DFT results

defect chalcopyrite magnesium gallium selenide
functional: HSE06
calculated band gap: 2.78 eV
experimental value: band gap 2.96 eV (defect chalcopyrite-like, tetragonal, powder, 300 K, UV-Vis-NIR diffuse reflectance)

Au5Pd2Rb3 (#65)
functional: r²SCAN
calculated band gap: 0.00 eV

BiBeCl5 (C2/c)
functional: r²SCAN+rVV10
calculated band gap: 3.67 eV

BeLiPS4 (#112)
functional: HSE06
calculated band gap: 3.27 eV

Cu10Te4S13 (#121)
functional: r²SCAN
calculated band gap: 0.54 eV

Pb2Be4Ir9La2 (#191)
functional: r²SCAN
calculated band gap: 0.00 eV

Zn2HgF6 (#58)
functional: HSE06
calculated band gap: 3.88 eV

TaMgBiO6 (#113)
functional: an optimally tuned hybrid with spin-orbit coupling
calculated band gap: 2.22 eV

Mn2NaAsS (#99)
functional: r²SCAN
calculated band gap: 0.82 eV

ThCs4O4 (#12)
functional: HSE06
calculated band gap: 3.13 eV

defect stannite In2HgTe4
functional: r²SCAN+rVV10
calculated band gap: 0.86 eV
experimental value: band gap 0.9 eV (defect stannite, single crystal, 300 K, direct, E perpendicular to c, electroreflectance)

inverse spinel cadmium orthostannate (#74)
functional: DD-r²SCANH with spin-orbit coupling
calculated band gap: 2.67 eV

Ca6Ti6GeF40 (C2/m)
functional: HSE06
calculated band gap: 6.64 eV

TlIF6 (R3)
functional: HSE06
calculated band gap: 5.23 eV

PtK2P2 (#63)
functional: PBE
calculated band gap: 0.00 eV

CoNa2O3 (#12)
functional: HSE06
calculated band gap: 2.76 eV

half-Heusler ZnNaAs
functional: HSE06
calculated band gap: 0.77 eV

strontium hydride iodide (SrHI) (#129)
functional: HSE06
calculated band gap: 4.32 eV

GaLi2NaP2 (#115)
functional: an optimally tuned hybrid with spin-orbit coupling
calculated band gap: 1.78 eV

CdCu4BaO4 (#20)
functional: HSE06
calculated band gap: 1.65 eV

VAgRb2Se4 (#70), start: r²SCAN
functional: GW (G₀W₀@r²SCAN)
calculated band gap: 1.75 eV

TiHfN2Cl2 (#11)
functional: HSE06
calculated band gap: 2.46 eV

Ag2TlRbI6 (#1)
functional: HSE06
calculated band gap: 1.70 eV

MgBa3KSb3 (#6)
functional: HSE06
calculated band gap: 1.35 eV